crystal	space group	system	method	calculated electronic band gap [eV]	lab value
GeNbPt(11-20)	P-6m2, #187	slab thickness = 10.8 Å	HSE06 hybrid DFT	0.00	bulk GeNbPt (Pnma): band gap 0 eV (metallic, no gap)
CrV₄W₃(110)	P4/mmm, #123	slab thickness = 8.5 Å	HISS	0.00	-
Al₃Hf₃Pd₂Rh	P-62m, #189	-	r2SCAN meta-GGA	0.00	-
Br₂CaClIn(100)	Cmcm, #63	slab thickness = 8.5 Å	HSE06 hybrid DFT	3.56	-